DFT-PBEsol gives Co2Al3 (I4/mmm) a plasma energy (carriers by spin, each) of 2.2 eV, a states at Fermi level (carriers by spin, each) of 0.16 per eV per atom, an electron phonon coupling lambda (carriers by spin, each) of 0.13 and a transport electron phonon coupling (carriers by spin, each) of 0.19.

DFT (r2SCAN) predicts that ScZr<sub>3</sub>Sn<sub>2</sub>C<sub>2</sub> (#156) has a plasma energy (a) of 4.7 eV and a plasma energy (c) of 2.7 eV.

DFT (r2SCAN) predicts that Ti<sub>6</sub>CN (#163) has a plasma energy of 1.8 eV, a root mean square Fermi speed of 0.14 ×10⁶ m/s, a states of both spins at Fermi level of 0.86 per eV per atom, an electron phonon coupling lambda of 0.84, a transport electron phonon coupling of 0.82 and a phonon energy below which half of the transport coupling lies of 23 meV.

DFT (r2SCAN) predicts that Sr<sub>2</sub>Rh<sub>4</sub>ZnAs<sub>3</sub> (#115) has a plasma energy of 3.6 eV, a root mean square Fermi speed of 0.42 ×10⁶ m/s, a states of both spins at Fermi level of 0.52 per eV per atom, an electron phonon coupling lambda of 0.60, a transport electron phonon coupling of 0.60 and a phonon energy below which half of the transport coupling lies of 11 meV.

DFT (r2SCAN) predicts that ScTe<sub>4</sub> (#124) has a plasma energy (a) of 3.6 eV and a plasma energy (c) of 0.67 eV.

DFT (r2SCAN) predicts that BaZn<sub>2</sub>Si<sub>2</sub> (#139) has a plasma energy (a) of 4.2 eV and a plasma energy (c) of 3.2 eV.

PBEsol with spin–orbit coupling gives Mg3Pt2Au (P4/mmm) a plasma energy (a) of 5.6 eV and a plasma energy (c) of 7.1 eV.

DFT (r2SCAN) predicts that beta1-Cu3Al (Fm-3m) has a plasma energy of 9.3 eV, a root mean square Fermi speed of 1.24 ×10⁶ m/s, a coupling weighted logarithmic mean phonon energy of 12 meV, a coupling weighted root mean square phonon energy of 20 meV, a lambda times mean square phonon energy of 110 meV² and a phonon energy below which half of lambda lies of 12 meV.

DFT (r2SCAN) gives TiTaN (P3m1) a plasma energy of 3.4 eV, a root mean square Fermi speed of 0.47 ×10⁶ m/s, a coupling weighted logarithmic mean phonon energy of 26 meV, a coupling weighted root mean square phonon energy of 38 meV, a lambda times mean square phonon energy of 320 meV² and a phonon energy below which half of lambda lies of 24 meV.

PBEsol with spin–orbit coupling gives ordered W<sub>0.75</sub>Mo<sub>0.25</sub> (#123) a plasma energy of 7.2 eV, a root mean square Fermi speed of 0.83 ×10⁶ m/s, a states of both spins at Fermi level of 0.44 per eV per atom, an electron phonon coupling lambda of 0.30, a transport electron phonon coupling of 0.28 and a phonon energy below which half of the transport coupling lies of 21 meV.

DFT (r2SCAN) predicts that Sr<sub>2</sub>MgAu<sub>4</sub>Al<sub>3</sub> (#115) has a plasma energy of 4.7 eV, a root mean square Fermi speed of 0.60 ×10⁶ m/s, a states of both spins at Fermi level of 0.52 per eV per atom, an electron phonon coupling lambda of 0.61, a transport electron phonon coupling of 0.65 and a phonon energy below which half of the transport coupling lies of 7.3 meV.

DFT (r2SCAN) predicts that Ti<sub>8</sub>C<sub>5</sub> (#166) has a plasma energy of 1.9 eV, a root mean square Fermi speed of 0.24 ×10⁶ m/s, a states of both spins at Fermi level of 0.30 per eV per atom, an electron phonon coupling lambda of 0.18, a transport electron phonon coupling of 0.18 and a phonon energy below which half of the transport coupling lies of 36 meV.

DFT-PBEsol gives MnPd<sub>2</sub>Pt<sub>5</sub> (#139) a plasma energy (carriers by spin, majority) of 4.4 eV, a states at Fermi level (carriers by spin, majority) of 0.62 per eV per atom, an electron phonon coupling lambda (carriers by spin, majority) of 0.27, a transport electron phonon coupling (carriers by spin, majority) of 0.28, a plasma energy (carriers by spin, minority) of 3.3 eV and a states at Fermi level (carriers by spin, minority) of 0.43 per eV per atom.

DFT (r2SCAN) predicts that YRh<sub>3</sub>B<sub>2</sub> (#191) has a plasma energy of 4.9 eV, a root mean square Fermi speed of 0.58 ×10⁶ m/s, a coupling weighted logarithmic mean phonon energy of 14 meV, a coupling weighted root mean square phonon energy of 24 meV, a lambda times mean square phonon energy of 410 meV² and a phonon energy below which half of lambda lies of 11 meV.

PBEsol with spin–orbit coupling gives ScOsGe (#189) a plasma energy of 2.4 eV, a root mean square Fermi speed of 0.34 ×10⁶ m/s, a states of both spins at Fermi level of 0.30 per eV per atom, an electron phonon coupling lambda of 0.37, a transport electron phonon coupling of 0.52 and a phonon energy below which half of the transport coupling lies of 16 meV.

DFT (r2SCAN) gives ScAg<sub>2</sub> (#139) a plasma energy (a) of 4.6 eV and a plasma energy (c) of 4.2 eV.

DFT (r2SCAN) predicts that SrMg<sub>2</sub>Cu<sub>2</sub>Ge<sub>2</sub> (#166) has a plasma energy of 3.7 eV, a root mean square Fermi speed of 0.68 ×10⁶ m/s, a coupling weighted logarithmic mean phonon energy of 16 meV, a coupling weighted root mean square phonon energy of 19 meV, a lambda times mean square phonon energy of 82 meV² and a phonon energy below which half of lambda lies of 15 meV.

DFT (r2SCAN) gives Pd<sub>2</sub>CuZn<sub>3</sub> (#123) a plasma energy (a) of 7.0 eV and a plasma energy (c) of 7.4 eV.

DFT (r2SCAN) gives LaRhSn (#189) a plasma energy (a) of 2.6 eV and a plasma energy (c) of 2.9 eV.

DFT (r2SCAN) gives Sc<sub>4</sub>Ir<sub>7</sub>Si<sub>6</sub> (#229) a plasma energy of 2.7 eV, a root mean square Fermi speed of 0.34 ×10⁶ m/s, a states of both spins at Fermi level of 0.36 per eV per atom, an electron phonon coupling lambda of 0.28, a transport electron phonon coupling of 0.29 and a phonon energy below which half of the transport coupling lies of 19 meV.

PBEsol with spin–orbit coupling gives 1T-palladium ditelluride a plasma energy (a) of 5.5 eV and a plasma energy (c) of 5.0 eV. In the lab, it shows a plasma energy of 4.5 eV (in the basal plane, 10 K, infrared reflectivity) and a plasma energy of 4.5 eV (roughly, in the basal plane, at a low temperature, from the optical conductivity's spectral weight, on a single crystal).

DFT (r2SCAN) gives RhB (P63/mmc) a plasma energy (a) of 4.6 eV and a plasma energy (c) of 5.3 eV.

PBEsol with spin–orbit coupling gives Zr<sub>6</sub>RuSb<sub>2</sub> (#189) a plasma energy of 3.0 eV, a root mean square Fermi speed of 0.25 ×10⁶ m/s, a coupling weighted logarithmic mean phonon energy of 13 meV, a coupling weighted root mean square phonon energy of 15 meV, a lambda times mean square phonon energy of 190 meV² and a phonon energy below which half of lambda lies of 13 meV.

PBEsol with spin–orbit coupling predicts that WRu3 (P63/mmc) has a plasma energy (a) of 4.7 eV and a plasma energy (c) of 6.7 eV.